GGA-PBEsol run on Li2NbBiO6 (R3), neutral Nb-on-Bi antisite, 40-atom cell finished: calculated widest gap near the Fermi level = 1.813 eV, calculated gap between filled and empty levels = 1.813 eV
GGA-PBEsol run on ordered Ge1.5Si1.5N4 (P-6), neutral Ge interstitial, 28-atom simulation cell finished: calculated widest gap near the Fermi level = 2.625 eV, calculated gap between filled and empty levels = 0.160 eV
HSE06@PBE run on ordered CdS0.5Se0.5 (P3m1) finished: calculated widest gap near the Fermi level = 1.546 eV, calculated gap between filled and empty levels = 1.546 eV
r²SCAN run on Ga3Al3P4Sb2 (Pmm2), Ge incorporated on the Al sublattice (next to 2 P and 2 Sb), 8.33% Ge substitution finished: calculated widest gap near the Fermi level = 0.571 eV, calculated gap between filled and empty levels = 0.000 eV
HSE06@PBE run on ordered Mg0.5Zn0.5O (R-3m), neutral vacancy on the O sublattice, 28-atom simulation cell finished: calculated widest gap near the Fermi level = 3.579 eV, calculated gap between filled and empty levels = 3.579 eV; vs observed: Mg0.5Zn0.5O (alloy, P63mc): band gap 4.5 eV (film)
r2SCAN+D3(BJ) run on NbMoReS6, 2D sheet finished: calculated widest gap near the Fermi level = 1.218 eV, calculated gap between filled and empty levels = 1.218 eV
GGA-PBEsol run on La2Ti2O7 (Cmc21), Y substituting for La (12-fold site), 1 in 8 finished: calculated widest gap near the Fermi level = 2.886 eV, calculated gap between filled and empty levels = 2.886 eV; vs observed: undoped La2Ti2O7 (P21): optical gap 4.0 eV
r²SCAN run on ordered Ge0.1Si0.9 (R3m) finished: calculated widest gap near the Fermi level = 0.770 eV, calculated gap between filled and empty levels = 0.770 eV
PBE+D3(BJ) run on ordered WS1.75Se0.25 (P3m1), Cl incorporated on the S sublattice (site 1 of 7), 1 of 28 replaced finished: calculated widest gap near the Fermi level = 0.291 eV, calculated gap between filled and empty levels = 0.000 eV
LDA run on ScGeBiTe4 (R3m), Sb incorporated on the Sc sublattice, 1 of 4 replaced finished: calculated widest gap near the Fermi level = 0.722 eV, calculated gap between filled and empty levels = 0.722 eV
LDA run on Nb2O5 (niobia) (Pbam) finished: calculated widest gap near the Fermi level = 2.553 eV, calculated gap between filled and empty levels = 2.553 eV; vs observed: Nb2O5 (phase not stated): band gap 3.4 eV (n-type)
rev-vdW-DF2 run on GeBi4Te7 (P-3m1), Sb incorporated on the Te sublattice (site 2 of 4), 1 of 21 replaced finished: calculated widest gap near the Fermi level = 0.384 eV, calculated gap between filled and empty levels = 0.000 eV; vs observed: undoped GeBi4Te7 (P-3m1): band gap 0.22 eV (0 K, intrinsic conductivity against temperature)